Simulation summary

We ran PBEsol on PbMgSnTe3 (Imm2) and found that its average volume per atom is 30.3 Å^3/atom.
We ran PET-OMat-S (machine-learned potential) on Ir4Ni (I4/m) and found that its formation energy is -0.01 eV atom⁻¹.
When Na3HgF6 (R3) (at 16 GPa) is calculated with PBEsol, the average volume per atom is 11.2 Å^3/atom.
We ran DD-r2SCANH on MgZnS2 (P-4m2) and found that its calculated minimum direct energy gap is 4.511 eV.
When La4Mg3Ga (R-3m) is calculated with HSE06, the average volume per atom is 30.1 Å^3/atom.
When HgPbSn2Te4 (P2/m) is calculated with PET-OMAD-S (machine-learned potential), the average volume per atom is 30.6 Å^3/atom.
When Sr2SnS3Se (Ama2) is calculated with HSE06, the lowest zone-centre optic mode frequency (negative when imaginary) is 10.73 1/cm.
We ran GFN1-xTB (tight binding) on 3R-NbS2 (strained +1.5% in shear between [11-20] and [0001]) (remark: doubtful: it relaxed to a cell whose proportions differ from the given one's by over 8%; without LO-TO splitting) and found that its highest optical phonon frequency at Γ is 344 1/cm. Experimentally, unstrained NbS2 (3-layer polytype, R3m) has a highest zone-centre phonon of 450 cm⁻¹ (Raman spectroscopy).
When Cd2Si2P3Sb (C2) is calculated with LDA, the formation energy is -0.10 eV atom⁻¹.
When TaNbCSe2 (P3m1) is calculated with HSE06+D3(BJ), the lowest zone-centre optic mode frequency (negative when imaginary) is 115.7 1/cm.
We ran PET-OMat-S (machine-learned potential) on VRuPtAu (Pmmm) and found that its average volume per atom is 15.0 Å^3/atom.
We ran LDA on Zn2SiO4-II (remark: doubtful: it includes the strain energy of another functional's geometry) and found that its formation energy is -2.29 eV atom⁻¹. As measured, Zn2SiO4 (willemite, R-3) has a formation enthalpy of -1636.5 kJ/mol, or -2.423 eV/atom (298 K).
We ran MACE-MPA-0 (machine-learned potential) on V2BC (Amm2) and found that its formation energy is -0.52 eV atom⁻¹.
When SnPbGe2 (P3m1) is calculated with HSE06, the average volume per atom is 30.2 Å^3/atom.
When Sc2ZrN2 (R-3m) is calculated with PBEsol, the second-order elastic constant C33 is 254.3 GPa, the second-order elastic constant C44 is 10.56 GPa, the ωp (basal plane) is 2.992 eV, the direction-averaged ρλ is 30.23 10⁻¹⁶ Ω m², the product of resistivity and electron mean free path in the ab plane is 23.71 10⁻¹⁶ Ω m² and the product of resistivity and electron mean free path along the c direction is 67.12 10⁻¹⁶ Ω m².
We ran LDA on Cu2MnSnTeSe3 (Cm) and found that its average volume per atom is 23.6 Å^3/atom.